Calculated properties

Ni$_{4}$ZnO$_{8}$ in R-3m by HSE06 (remark: not the ground state) -> maximum site-projected spin moment 1.735 μ_B
MgV$_{2}$O$_{4}$ in I4$_{1}$/amd by HSEsol -> maximum site-projected spin moment 1.792 μ_B; vs lab value: ordered moment 0.7 μB (for V, neutron diffraction)
Ag2B2MnO6 in R-3 by vdW-DF-cx -> maximum site-projected spin moment 2.637 μ_B
SrCrMn2F8(010) surface in Cmmm, 11.1 Å thick film by r²SCAN+rVV10 (remark: not the ground state) -> maximum site-projected spin moment 4.434 μ_B
Y$_{2}$CdSe$_{4}$ in I4$_{1}$/amd, Sb substitutional on Se (SbSe), 1 of 16 replaced by PBE0 -> maximum site-projected spin moment 0.454 μ_B
ReCr$_{2}$O$_{6}$ in P4$_{2}$/mnm by HISS -> maximum site-projected spin moment 2.620 μ_B; vs lab value: ordered moment 1.63 μB (for Cr, 2 K, neutron powder diffraction)
neodymium scandate in Pnma by HISS -> maximum site-projected spin moment 2.881 μ_B; vs lab value: ordered moment 2.07 μB (for Nd, 0.5 K, powder neutron diffraction)
RaBiO$_{2}$I in Cmcm, Se substitutional on I (SeI), 1 of 8 replaced by r²SCAN (remark: doubtful: two programs disagree under PBEsol) -> maximum site-projected spin moment 0.800 μ_B
α-TeVO4 in P21/c, (001) surface, 18.1 Å film by r²SCAN -> maximum site-projected spin moment 0.848 μ_B
RbK2OsO4(100) surface in I-4m2, 15.8 Å thick film by HSE06 -> maximum site-projected spin moment 0.421 μ_B
Tl$_{2}$MnSnTe$_{4}$ in I-42m, (100) facet, 12.6 Å thick layer by HISS (remark: not the ground state) -> maximum site-projected spin moment 4.703 μ_B
MnZnSnSe$_{4}$ in Imma by HISS -> maximum site-projected spin moment 4.587 μ_B
CsVAsPS7 in P1 by TM -> maximum site-projected spin moment 1.744 μ_B
CaMnOS in Cmc2$_{1}$, (100) facet, 5.6 Å thick layer by r²SCAN (remark: not the ground state) -> maximum site-projected spin moment 4.016 μ_B
Fe2P2O7 in P21/c, (010) surface, 4.9 Å film by r²SCAN -> maximum site-projected spin moment 3.508 μ_B
CsK$_{2}$OsO$_{4}$ in I-4m2, (100) facet, 6.4 Å thick layer by HSE06 -> maximum site-projected spin moment 0.405 μ_B
LiSr3IrO6 in R-3c by HSE06 -> maximum site-projected spin moment 1.047 μ_B
ZrTaCo$_{3}$Ni in R3m by WC (remark: doubtful: the smearing may have much effect on the result) -> maximum site-projected spin moment 0.002 μ_B
lithium manganese phosphate in Cmcm by AM05+U (remark: not the ground state) -> maximum site-projected spin moment 4.648 μ_B; vs lab value: LiMnPO4 (olivine, Pnma): ordered moment 5.2 μB (for Mn, neutron diffraction)
copper(II) hexafluorozirconate in C2/m by PBEsol+U -> maximum site-projected spin moment 0.828 μ_B
manganese(II) fluorosulfate in P-3 by r²SCAN -> maximum site-projected spin moment 4.439 μ_B
TiMn$_{2}$O$_{6}$ in P-31m, (10-10) facet, 16.5 Å thick layer by PBEsol (remark: not the ground state) -> maximum site-projected spin moment 2.441 μ_B
PbFe2HfO6 in Amm2 by BEEF-vdW (remark: not the ground state) -> maximum site-projected spin moment 3.900 μ_B
scheelite-type SrMoO4 in I41/a, H substituting for O, 2.5% H by HISS (remark: doubtful: differences from other cells or methods may come from unequal k-meshes, smearings or other settings) -> maximum site-projected spin moment 0.487 μ_B